First-principles data

Crystal; Symmetry; System; experiment; Functional; Remark; Result
LiFeF3; #36; +1.2% biaxial strain in the (001) plane; -; LDA; -; "longest distance from F to its first shell of neighbours 2.077 Å; strain normal to the (001) plane -1.042 %"
C36 NbCo2; #194; +0.8% uniaxial strain along [1-100]; unstrained NbCo2 (Fd-3m): volume 12.95 Å³/atom (diffraction); MACE-MPA-0 (machine-learned potential); -; volume 12.8 Å³ per atom
ordered Mg0.5Zn0.5Se; #160; -; -; RPBE+U; -; hole mass (harmonic mean over directions) 0.383 m_e
SiGe3O8; Pmm2; -; -; RPBE; -; energy relative to the Immm order 3.192 meV/atom
SnSi5C6; #146; -1.5% uniaxial strain along [1-100]; -; GFN1-xTB (tight binding); -; volume 11.5 Å³ per atom
LiAuO; #70; -; -; PBEsol; -; calculated smallest direct gap 0.706 eV
BO2N; -; sheet, +1% uniaxial strain in its plane, at right angles to a shortest lattice vector, other dimensions held; -; SevenNet-0 (machine-learned potential); -; lowest optical phonon at the zone centre (negative if imaginary) -590.7 cm⁻¹
B4N3P; #8; -; -; PBEsol; -; "lattice constant a 10.21 Å; lattice constant b 2.704 Å; lattice constant c 4.748 Å; density 3.319 g/cm³; mean distance to the nearest neighbour 1.626 Å; β of the conventional cell 117.5 °"
gallium nitride; #187; -; GaN (P63mc): formation enthalpy -37.7 kcal/mol (standard heat of formation extracted from N2 equilibrium pressure curve, equilibrium N2 pressure); PBE; -; formation energy 0.49 eV per atom
dhcp aluminum; -; -; -; PET-OMat-S (machine-learned potential); without LO-TO splitting; highest zone-center phonon 302 cm⁻¹
ordered InSe0.75S0.25; #156; +2% biaxial strain in the (0001) plane; -; PBE+D3(BJ); -; volume 29.4 Å³ per atom
Na2ZnHfO4; #12; +3.6% shear strain between [010] and [100]; -; SevenNet-l3i5+D3(BJ) (machine-learned potential); without LO-TO splitting; highest zone-center phonon 605 cm⁻¹
ordered CuIn0.5Ga0.5O2; #10; -; -; PBE; -; formation energy -1.16 eV per atom
ordered SrZr0.5Ti0.5O3; #127; -; -; rigid-ion Morse (force field); -; "shear modulus (Hill average) 97.42 GPa; Young's modulus (Hill average) 243.8 GPa; highest zone-centre vibration of the computed cell 948.9 cm⁻¹; energy relative to the I4/m order 9.460 meV/atom; Poisson's ratio (Hill average) 0.252; longitudinal speed of sound in a polycrystal 7.515 km/s"
germanane (germanium monohydride); #164; -; -; rev-vdW-DF2; doubtful: two programs disagree under rev-vdW-DF2; Poisson's ratio (Hill average) 0.189
SnSbCl; #156; at 4 GPa; -; rVV10; -; volume 28.5 Å³ per atom
ordered GaTe0.5S0.5; #166; -; -; LDA; -; lowest optical phonon at the zone centre (negative if imaginary) 89.63 cm⁻¹
ordered Sn0.5Si0.25Ge0.25O2; #47; +1% uniaxial strain along [100]; -; r2SCAN+D3(BJ); -; electron effective mass 0.25 electron masses
NaLaHfSnO6; I-4; +1.6% uniaxial strain along [110]; -; PBEsol; -; "hole mass (harmonic mean over directions) 1.728 m_e; energy relative to the unstrained cell 2.258 meV/atom; uniaxial stress, positive in tension 3.650 GPa"
HgZnS2; R3m; -; -; PBEsol; -; volume 22.2 Å³ per atom
TaSbO5; P1; P1 order with 67% unlike pairs; -; PBEsol; -; energy relative to the Pm order -14.58 meV/atom
Co3Au3Sn2; P-6m2; -1.5% biaxial strain in the (0001) plane; -; PBEsol; -; volume 15.4 Å³ per atom
Pb2MgH6; #139; -; -; PET-OMAD-S (machine-learned potential); without LO-TO splitting; highest zone-center phonon 1188 cm⁻¹
In2Ga5As7; #1; -; -; r2SCAN; -; "lattice constant a 4.094 Å; lattice constant b 9.164 Å; lattice constant c 10.03 Å; density 5.385 g/cm³; mean distance to the nearest neighbour 2.476 Å; shortest distance from As to its first shell of neighbours 2.440 Å"
Pd2IrNiGe2; P-6m2; -; -; PET-OMat-S (machine-learned potential); without LO-TO splitting; highest zone-center phonon 269 cm⁻¹
ordered Sn0.75Si0.25O2; #65; at 5 GPa; -; PBE; -; hole mass (harmonic mean over directions) 1.541 m_e
AgAuO; #67; +2.4% uniaxial strain along [100]; -; PBEsol; -; "hole mass (harmonic mean over directions) 0.253 m_e; energy relative to the unstrained cell 0.837 meV/atom; uniaxial stress, positive in tension 0.655 GPa"
SiC; P3m1; at 4.5 GPa; SiC (hexagonal, P63mc) at ambient pressure: density 3.21 g/cm³ (293 K); PBE; -; "lattice constant a 3.073 Å; lattice constant c 12.57 Å; density 3.240 g/cm³; mean distance to the nearest neighbour 1.881 Å; shortest distance from Si to its first shell of neighbours 1.881 Å; longest distance from Si to its first shell of neighbours 1.890 Å"
LaAlO3; I4/mcm; +3% biaxial strain in the (001) plane; unstrained LaAlO3 (Pm-3m): volume 11.08 Å³/atom (diffraction); PET-MAD-S 1.6+D3(BJ) (machine-learned potential); -; volume 11.1 Å³ per atom
CuAu-ordered GaP0.5As0.5; #115; -; -; PET-OMat-S (machine-learned potential); -; volume 22.3 Å³ per atom
ScCoNiO4; #26; -; -; PBE+U; -; volume 11.1 Å³ per atom
Nb6CN2; #164; -2% biaxial strain in the (0001) plane; -; AM05; doubtful: the average over energy may be far from the value at the Fermi level itself, and can even change the other way; density of states within about 0.2 eV of the Fermi level 0.444 states/eV per atom